Crystal	Symmetry	System	expt.	Method	Remark	Result
ZrMoPt4Si6	Pm	neutral Pt interstitial, 24-atom cell	-	LDA	-	density of states within about 0.4 eV of the Fermi energy 0.304 states/eV per atom
In3Al2N5	R3m	-	Al0.40In0.60N (alloy, P63mc): optical gap = 2.3 eV (film, 298 K, apparent gap, high residual carrier concentration, optical transmittance)	PBE0	-	theoretical largest spacing between adjacent energy levels near the Fermi level 2.096 eV; theoretical E_LUMO − E_HOMO 2.096 eV
CrMoN₂	P3m1	neutral N vacancy (site 1 of 4), 32-atom supercell	-	GGA-PBEsol	-	density of states within about 0.4 eV of the Fermi energy 0.545 states/eV per atom
ordered W₀.₅Mo₀.₅S₂	P6̄m2	neutral S vacancy (next to 3 Mo), biaxial ε_∥ = +2.25% on (0001), 24 atoms/cell	-	PBE+D3(BJ)	-	theoretical E_LUMO − E_HOMO 0.000 eV
O₄TiV	P4̄2₁m	-	-	GGA-PBEsol	-	lowest ω_opt(Γ) (< 0 if imaginary) 62.11 cm-1
diamond-cubic Ge	Fd-3m	-	shear modulus = 54.6 GPa, Young's modulus = 130.3 GPa (298 K, quasi-isotropic), C11 = 126 GPa (cubic, single crystal), C12 = 48.2 GPa (single crystal, 298 K, adiabatic), C44 = 67.1 GPa (at room temperature, by ultrasonic waves, on a single crystal), Poisson's ratio = 0.207 (isotropic average of measured elastic constants)	GGA-PBEsol	doubtful: the k-mesh, or the interpolation on it, may be too coarse	Voigt–Reuss–Hill shear modulus 40.94 GPa; Young's modulus (Voigt–Reuss–Hill average) 102.3 GPa; single-crystal elastic constant C11 109.0 GPa; single-crystal elastic constant C12 47.48 GPa; single-crystal elastic constant C44 49.56 GPa; Poisson's ratio (Hill) 0.249
NiPdSi(112̄0) slab	P3m1	4.0 Å slab	-	GGA-PBEsol	-	average nearest-neighbor distance 2.323 Å; geometric slab thickness excluding atomic radii 2.828 Å; minimum distance between any two atoms 2.259 Å
ordered Cd₀.₅Zn₀.₅Sn₀.₅Ge₀.₅O₃	R3	Al-on-Sn substitution, sublattice concentration 1/4	-	r²SCAN	-	theoretical largest spacing between adjacent energy levels near the Fermi level 2.379 eV; theoretical E_LUMO − E_HOMO 0.000 eV
TiP-type zirconium monoarsenide	-	neutral H interstitial, 32-atom supercell	-	GGA-PBE	-	maximum atomic displacement in the host lattice 0.280 Å
Mn₆Ni₁₆P₇	Fm3̄m	Cl-on-P substitution (site 1 of 2), sublattice concentration 1/7	-	GGA-PBEsol	-	density of states within about 0.4 eV of the Fermi energy 0.525 states/eV per atom; spin polarization near the Fermi level -15.98 %; net spin magnetisation per cell 22.64 Bohr magnetons; largest on-site spin moment 3.416 Bohr magnetons
WS2	Pmn21	sheet, 1 layer	-	rev-vdW-DF2	-	density of states within about 0.2 eV of the Fermi energy 0.213 states/eV per atom
ordered YScAl₀.₅In₁.₅N₄	P2	-	-	optB88-vdW	doubtful: it includes the strain energy of another functional's geometry	formation energy -1.06 eV atom⁻¹
VWN2	Imm2	neutral N vacancy, 32-atom cell	-	r²SCAN	-	density of states within about 0.4 eV of the Fermi energy 0.409 states/eV per atom
hexagonal La2O3	P-3m1	(0001) surface, 12.1 Å film	La2O3 (C-form, Ia-3): optical gap = 5.6 eV (film, onset of strong absorption, UV absorption edge)	HSE06@PBE	-	theoretical smallest direct gap 5.830 eV
In2GaN2As	P3m1	(11-20) surface, 5.4 Å film	-	GGA-PBEsol	-	surface energy 0.58 J m⁻²
As₂FeKMn	Cmme	-	-	PET-OMat-S (machine-learned potential)	-	formation energy -0.31 eV atom⁻¹
PtSe	P4₂/mmc	As-on-Se substitution, sublattice concentration 1/16	-	GGA-PBEsol	-	substitutional energy 0.72 eV
MnO₃Zr	R3̄	neutral Mn self-interstitial, 40-atom cell, chemical potentials of the pure elements	-	optB86b-vdW	doubtful: it includes the strain energy of another functional's geometry	energy of formation 4.35 eV
F₃O₂Ta₂	C2/c	neutral F vacancy (site 1 of 2), 28-atom cell, chemical potentials of the pure elements	-	r²SCAN+SOC	doubtful: it includes the strain energy of another functional's geometry	energy of formation 6.40 eV
AsBeLi	P4/nmm	-	-	HSE	-	theoretical largest spacing between adjacent energy levels near the Fermi level 1.645 eV; theoretical E_LUMO − E_HOMO 1.645 eV
ordered WSe₁.₅Te₀.₅	P3m1	Ta-on-W substitution (next to 6 Se), sublattice concentration 1/8	-	rev-vdW-DF2	doubtful: it includes the strain energy of another functional's geometry	substitutional energy -1.04 eV
galena (lead monosulfide)	-	(1 1 0)-oriented surface, 10.6 Å slab	bulk PbS (rocksalt, Fm-3m): smallest direct gap = 0.41 eV (300 K)	HSE	-	theoretical smallest direct gap 0.519 eV
body-centered cubic vanadium metal(1 1 0) slab	-	6.4 Å slab	V (bcc, Im-3m): mean surface energy = 2.5 J/m²	WC	doubtful: it includes the strain energy of another functional's geometry	surface energy 2.66 J m⁻²
rhombohedral tetraaluminium tricarbide(112̄0) slab	R3̄m	8.3 Å slab	-	PBE+D3(BJ)	-	CBM depth below vacuum 3.76 eV
As₃B₅GaP₃	P3m1	-	-	LAK	-	density of states within about 0.4 eV of the Fermi energy 0.099 states/eV per atom
ordered Hf₀.₅Zr₀.₅Se₂(0 1 0) slab	P2₁/m	7.9 Å slab	-	GLLB-SC	-	theoretical E_g 1.70 eV
AsPPd₂Sr	I4mm	neutral Sr self-interstitial, 25-atom supercell	-	r²SCAN	-	density of states within about 0.4 eV of the Fermi energy 0.322 states/eV per atom
ordered MgS₀.₅Se₀.₅(112̄0) slab	P3m1	10.4 Å slab	-	HSE06@PBE	-	theoretical smallest direct gap 3.928 eV
AgS₃Ta	Cmcm	-	a = 3.376, b = 14.061, c = 7.749 Å (diffraction, on the paper's own axes)	GGA-PBE	-	a-axis length 3.393 Å; b lattice parameter 14.31 Å; unit-cell edge length c 7.777 Å
La2GaAl2As	Imm2	-	-	MACE-MPA-0 (machine-learned potential)	-	lowest ω_opt(Γ) (< 0 if imaginary) 55.02 cm-1
ordered Mg₀.₂₅Zn₀.₇₅O(112̄0) slab	P3m1	6.6 Å slab	Mg0.25Zn0.75O (alloy, P63mc): band gap = 3.83 eV (film, optical absorption)	PBE+D3	-	theoretical E_g 1.77 eV
HfSnO4	I41/amd	Sb substituting for Hf, 1 in 4	-	r²SCAN	doubtful	net spin magnetisation per cell 0.086 Bohr magnetons; largest on-site spin moment 0.024 Bohr magnetons